## CsAcCdTe3 (space group Cmcm)
PBE results
atomic volume: 43.9 Å³/atom

## Li$_{3}$ScBi$_{2}$ (space group I$\bar{4}$2d)
r²SCAN+rVV10 results
atomic volume: 25.4 Å³/atom

## hafnium trisulfide (HfS$_{3}$) (space group P2$_{1}$/m)
r2SCAN results
atomic volume: 21.2 Å³/atom

## SrCaGa$_{3}$Al (space group P3m1)
r2SCAN results
atomic volume: 23.1 Å³/atom

## PrLuO$_{3}$ perovskite
r2SCAN results
atomic volume: 14.4 Å³/atom

## K2S (space group Fm-3m)
r2SCAN results
atomic volume: 33.9 Å³/atom
expt.: volume 33.65 Å³/atom (diffraction)

## LiMgVO4 (space group I-4)
r²SCAN+D3 results
atomic volume: 12.7 Å³/atom
expt.: LiMgVO4 (Cmcm): volume 10.80 Å³/atom (293 K, diffraction)

## manganese tetrafluoride (MnF$_{4}$) (space group C2)
r²SCAN+U results
atomic volume: 11.3 Å³/atom

## Pa2O5 (space group P63/mmc), no spin
r²SCAN+U results
atomic volume: 13.6 Å³/atom

## Rb2LiInF6 (space group Fm-3m)
r2SCAN results
atomic volume: 14.7 Å³/atom

## CuZn$_{2}$GaTe$_{4}$ (space group I$\bar{4}$2m)
r²SCANh results
atomic volume: 27.9 Å³/atom

## Pt$_{5}$C$_{2}$O$_{2}$Cl$_{10}$ (space group P1)
r²SCAN+D4 results
atomic volume: 23.2 Å³/atom